Benchmark for PdC10N2H8Cl4 (P-1)

Volume. Experiment gives 13.29 Å³/atom (150 K, diffraction). Calculations give 12.69 Å³/atom with r²SCAN+rVV10.